Within GFN1-xTB (tight binding), ordered Si₀.₅Ge₀.₂₅Sn₀.₂₅ (P-4m2) (-1.5% isotropic strain within the (001) plane) is found to have a volume of 24.6 Å³/atom.
When AgCl (Fm-3m) at ambient pressure is measured, the volume is 21.33 Å³/atom (diffraction). rock-salt AgCl (Fm-3m) (at 6 GPa) was studied in GFN1-xTB (tight binding), where its volume equals 20.1 Å³/atom.
Experiment gives unstrained LaH2 (Fm-3m) a volume of 15.17 Å³/atom (diffraction). fluorite-type LaH2 (Fm-3m) (+1% biaxial strain in the (001) plane) was studied in DFT-LDA, where its volume equals 14.4 Å³/atom.
As measured, TlY (Pm-3m) has a volume of 26.39 Å³/atom (diffraction). Within DFT-LDA, TlY (R-3m) is found to have a volume of 25.3 Å³/atom.
In experiments on Os (P63/mmc), the volume is 13.99 Å³/atom (diffraction). hexagonal close-packed osmium was studied in DFT (PBEsol), where its volume equals 13.9 Å³/atom.
C₂SiTi (R3m) was studied in r2SCAN meta-GGA, where its volume equals 11.7 Å³/atom.
When unstrained OsB2 (Pmmn) is measured, the volume is 9.14 Å³/atom (diffraction). orthorhombic osmium diboride (Pmmn) (-1.2% isotropic strain within the (010) plane) was studied in r2SCAN meta-GGA, where its volume equals 9.0 Å³/atom.
As measured, In3Y (Pm-3m) at ambient pressure has a volume of 24.33 Å³/atom (diffraction). Within DFT (PBEsol), AuCu3-type In₃Y (under an applied pressure of 4 GPa) is found to have a volume of 22.5 Å³/atom.
Measurements on CuZn (Pm-3m) find a volume of 12.77 Å³/atom (diffraction). B2 CuZn was studied in DFT (PBE), where its volume equals 13.1 Å³/atom.
Within DFT (PBEsol), magnesium germanium nitride (MgGeN₂) (R-3m) is found to have a volume of 9.5 Å³/atom.
Within PW91, L12 Cu₃Pt (under an applied pressure of 9 GPa) is found to have a volume of 12.3 Å³/atom.
Measurements on AlSb (F-43m) find a volume of 28.86 Å³/atom (diffraction). Within LAK, aluminum antimonide (AlSb) (F-43m) is found to have a volume of 30.8 Å³/atom.
ordered Ge₀.₂₅Si₀.₇₅ (P3m1) (-3% isotropic strain within the (0001) plane) was studied in DFT (PBEsol), where its volume equals 19.6 Å³/atom.
Within DFT (PBEsol), Hf2N2S (P-3m1) (at 12 GPa) is found to have a volume of 13.1 Å³/atom.
As measured, Li (P63/mmc) has a volume of 21.34 Å³/atom (78 K, diffraction). hcp metallic lithium was studied in MEAM (force field), where its volume equals 21.3 Å³/atom.
CuRu₃ (P-6m2) was studied in DFT (PBEsol), where its volume equals 13.0 Å³/atom.